DFT results

RuIr2 (P-3m1) by r2SCAN -> mean atomic volume 14.0 Å3/atom
silicon carbide (Cmmm) by HSE06+D3(BJ) -> mean atomic volume 14.1 Å3/atom; vs measured: SiC (R3m): volume 10.35 Å³/atom (diffraction)
NaSc2BiO6 (R3), under 8 GPa by optPBE-vdW -> mean atomic volume 12.4 Å3/atom
Zr2Nb5 (R-3m) by r2SCAN+rVV10 -> mean atomic volume 19.1 Å3/atom
ordered W0.5Mo0.5Ge2 (Cmmm) by LAK -> mean atomic volume 15.4 Å3/atom
molybdenum diboride (I4_1/amd) by MACE-MPA-0 (machine-learned potential) -> mean atomic volume 8.7 Å3/atom; vs measured: MoB2 (P6/mmm): volume 8.14 Å³/atom (diffraction)
ordered MgS0.25Se0.75 (Pm-3m), under uniaxial strain of -0.5% in the [001] direction by LDA -> mean atomic volume 18.9 Å3/atom
LaZn3Si (Fmm2) by SevenNet-0 (machine-learned potential) -> mean atomic volume 19.0 Å3/atom
BaMgOPo (P6_3mc) by PET-MAD-S 1.6 (machine-learned potential) -> mean atomic volume 28.1 Å3/atom
Be2Si2P3Sb (C2) by optPBE-vdW -> mean atomic volume 18.8 Å3/atom
In6N5As (P31m) by GFN1-xTB (tight binding) -> mean atomic volume 18.5 Å3/atom
Nb5VMo2 (C2), under uniaxial strain of -1.5% in the [100] direction by r2SCAN+rVV10 -> mean atomic volume 16.6 Å3/atom
rutile tin dioxide (P4_2/mnm) by rSCAN -> mean atomic volume 12.0 Å3/atom; vs measured: volume 11.92 Å³/atom (diffraction)
L12 Pd3Cu by HSE06 -> mean atomic volume 14.2 Å3/atom
MoFe2AlN (P4/mmm) by mBEEF -> mean atomic volume 11.7 Å3/atom
wurtzite gallium arsenide (P6_3mc), under biaxial strain of +1.5% in the (11-20) plane by PBEsol -> mean atomic volume 23.5 Å3/atom; vs measured: unstrained GaAs (F-43m): volume 22.59 Å³/atom (diffraction)